[mTASK] YFeB2O6 in R-3, No. 148 (remark: not the ground state): calculated band gap = 2.91 eV
[GGA-PBEsol] In4Al3P4Bi3 in R3m: bulk modulus = 53 GPa
[GGA-PBEsol] K2Pd3Se4 in Fmmm (remark: without LO-TO splitting): highest zone-center phonon frequency = 258 cm⁻¹
[r²SCAN] TaWRu4Rh2 in C2/m: density = 14.20 g/cm³, mean distance to the nearest neighbour = 2.719 Å, lattice constant a = 9.429 Å, lattice constant b = 5.438 Å, lattice constant c = 5.446 Å, β of the conventional cell = 125.2 °
[r2SCAN+SOC] B1 TaC: density of states within about 0.2 eV of the Fermi level = 0.302 states/eV per atom, mean Fermi velocity = 9.908 10⁵ m/s, Drude plasma energy (mean over directions) = 8.412 eV, resistivity times mean free path, ρλ (mean over directions) = 7.014 10⁻¹⁶ Ω m² [observed: plasma energy 7.9 eV (fit to optical phase data)]
[LDA] Y2C3N6 in C2/m, No. 12: volume = 12.0 Å³ per atom
[r²SCAN] Sr2LaNbO6 in C2/m, No. 12: hole mass (harmonic mean over directions) = 3.110 m_e
[r²SCAN] Gd3KNa2S6 in C2/m, No. 12: volume = 24.5 Å³ per atom
[BLYP] Co2RhNi3Mg6 in Immm, No. 71: volume = 14.6 Å³ per atom
[GGA-PBEsol] Sc2InAlN4 in P3m1, No. 156: mean electron effective mass = 0.25 electron masses
[DD-RSH-CAM] TlCl in Cmcm, No. 63: calculated band gap = 3.51 eV [observed: TlCl (Pm-3m): band gap 3.2 eV (single crystal, luminescence excitation spectra)]
[HSE] CdAlSiN3 in P21, No. 4: calculated band gap = 3.27 eV
[GGA-PBEsol] ordered TaGe0.5Si1.5 in Cm, No. 8: resistivity at 300 K = 10.3 μΩ cm [observed: TaGe0.5Si1.5 (alloy, P6222): resistivity 73 μΩ cm (298 K)]
[HSE06+D3(BJ)] ZrSnPt3Se10 in P3m1: density of states within about 0.4 eV of the Fermi level = 0.091 states/eV per atom, shear modulus (Hill average) = 36.72 GPa, Young's modulus (Hill average) = 91.34 GPa, elastic constant C11 = 172.3 GPa, elastic constant C12 = 51.44 GPa, elastic constant C13 = 31.18 GPa
[Stillinger-Weber (force field)] HgZn4SSe4 in R3m, +1% biaxial strain in the (10-10) plane: volume = 23.4 Å³ per atom
[SCAN+rVV10] MgHg2Pb2S5 in Imm2, No. 44: calculated smallest direct gap = 1.070 eV
[r2SCAN+D3(BJ)] Li2HfCl6 in R-3, No. 148, uniaxial strain ∥ [11-20]: -2%: volume = 22.0 Å³ per atom
[PET-OMat-S (machine-learned potential)] MgScZnNi in F-43m: lowest optical phonon at the zone centre (negative if imaginary) = 94.75 cm⁻¹
[HSE06+D3] TiP2O6F2 in P-3m1, No. 164 (remark: doubtful: two programs disagree under rVV10): lattice constant c = 6.011 Å
[rSCAN] Rb2CAs2 in C2/m, No. 12: volume = 35.4 Å³ per atom
[HSE] AlAsO4 in P3121, No. 152, (0001) biaxial strain, ε = +0.75%: calculated band gap = 6.28 eV
[r2SCAN+D3(BJ)] MgCu2HfTe4 in I-42m, No. 121 (remark: doubtful): static dielectric constant = 10.8
[GGA-PBEsol] Zr2Ta5NbO12 in P1, No. 1 (remark: doubtful): mean electronic relative permittivity = 7.254, long-wavelength refractive index (mean over directions) = 2.693
[PET-OMat-S (machine-learned potential)] ordered Ba0.5Ca1.5Zn in P4mm, No. 99: elastic constant C44 = 13.43 GPa, Poisson's ratio (Hill average) = 0.223, longitudinal speed of sound in a polycrystal = 3.453 km/s, transverse speed of sound in a polycrystal = 2.061 km/s, elastic Debye temperature = 210.7 K